When KGaS2 (space group I4/mcm) is calculated with DFT (r2SCAN), the atomic volume is 23 Å³ per atom.

When hexagonal BaSi2 (space group #191) (+0.5% uniaxial strain along [11-20]) is calculated with hybrid DFT (HSE06), the density of states within about 0.2 eV of the Fermi energy is 0.502 states/eV per atom, the mean carrier speed at the Fermi energy is 6.844 10⁵ m/s, the E_strained − E_unstrained is -0.248 meV per atom and the applied uniaxial stress (σ > 0 for tension) is -0.268 GPa.

Experimentally, SrZrO3 (Pnma) has a volume of 13.79 Å³/atom (diffraction). When monoclinic SrZrO3 (space group #12) is calculated with PET-OMat-S (machine-learned potential), the atomic volume is 16 Å³ per atom.

When tetragonal MgZn2SSe2 (space group #119) is calculated with PET-OMAD-S (machine-learned potential), the minimum optical phonon frequency ω_min at the Γ point (imaginary modes negative) is 60.17 1/cm, the isotropic average of the lattice thermal conductivity tensor at room temperature is 11.54 W/mK, the phonon thermal conductivity κ_ph in the plane normal to c at room temperature is 13.21 W/mK and the lattice thermal conductivity (κ_xx + κ_yy + κ_zz)/3 at room temperature with one isotope per element is 12.03 W/mK.

We ran HSE06+D3(BJ) on LaY2F3At6 (space group Cm) and found that its calculated E_g^dir is 2.833 eV.

As measured, LiAlO2 (P41212) has a volume of 10.43 Å³/atom (345 K, diffraction). When orthorhombic β-LiAlO2 is calculated with hybrid DFT (HSE06), the atomic volume is 10 Å³ per atom.

We ran DFT-PBEsol on corundum-type V2O3 (space group R-3c) (-2.4% biaxial strain in the (10-10) plane) (remark: doubtful) and found that its minimum optical phonon frequency ω_min at the Γ point (imaginary modes negative) is 207.8 1/cm.

We ran DFT-PBEsol on NaLaHf2O6 (space group R3) and found that its G_VRH is 72.27 GPa, its Young's modulus (Voigt–Reuss–Hill average) is 186.1 GPa, its C11 is 278.6 GPa, its C12 is 118.1 GPa and its C13 is 90.74 GPa.

When cubic PtNiAl2 (space group #225) is calculated with DFT-PBEsol, the bulk modulus K is 188 GPa.

When SiO2 (P42/mnm) is measured, the optical gap is 8.75 eV (single crystal, 290 K, optical absorption threshold). We ran evGW0@r²SCAN on SiO2 (space group C2221) and found that its calculated E_g^dir is 9.343 eV.

When monoclinic Ca2InSbO6 (space group #12) (-1.6% biaxial strain in the (100) plane) is calculated with DFT-PBEsol (remark: without LO-TO splitting), the highest phonon wavenumber at q = 0 (without LO–TO splitting) is 745 1/cm.

When Y4Co4SiGe3 (space group I4mm) is calculated with PET-OMat-S (machine-learned potential), the formation energy from the elements is -0.7 eV per atom.

When trigonal BaCaLi2Zn2 (space group #164) is calculated with r²SCAN+SOC, the atomic volume is 27 Å³ per atom.

We ran DFT-PBEsol on orthorhombic Mg3Hf3Cu3Zn2In (space group #44) and found that its theoretical density is 8.605 g cm⁻³, its average nearest-neighbor distance ⟨d_NN⟩ is 2.752 Å, its lattice constant a is 4.545 Å, its length of lattice vector b is 13.65 Å, its unit-cell edge length c is 6.500 Å and its Zn–neighbour distance averaged over the 8 closest atoms is 2.762 Å.

When CsAg2Cl3 (space group Immm) is calculated with DFT (r2SCAN), the electron band mass is 0.37 m_e.

We ran hybrid DFT (HSE06) on rhombohedral LaYO2 (space group #166) and found that its atomic volume is 21 Å³ per atom.

When cubic MgZrRu4 (space group #216) is calculated with DFT-PBEsol (remark: without LO-TO splitting), the highest phonon wavenumber at q = 0 (without LO–TO splitting) is 322 1/cm.

We ran DFT (r2SCAN) on rhombohedral Cd3ZnS2Te2 (space group #160) and found that its electron band mass is 0.12 m_e.

When cubic LaPdP (space group #216) is calculated with hybrid DFT (HSE06), the calculated VBM–CBM gap is 1.1 eV.

We ran PET-OMat-S (machine-learned potential) on tetragonal Rb2WOCl5 (space group #107) (+0.75% uniaxial strain along [001]) (remark: without LO-TO splitting) and found that its highest phonon wavenumber at q = 0 (without LO–TO splitting) is 875 1/cm.

When monoclinic MgCd2ZnS4 (space group #6) is calculated with DFT-PBEsol, the atomic volume is 23 Å³ per atom.

When rhombohedral WTaTe4 (space group #160) is calculated with DFT (LDA), the density of states within about 0.2 eV of the Fermi energy is 0.527 states/eV per atom.

When cubic CaLaAuGa (space group #216) is calculated with HSEsol, the atomic volume is 25 Å³ per atom.

When rhombohedral GaAl3N4 (space group #160) (at 4 GPa) is calculated with PET-OMAD-S (machine-learned potential), the atomic volume is 11 Å³ per atom.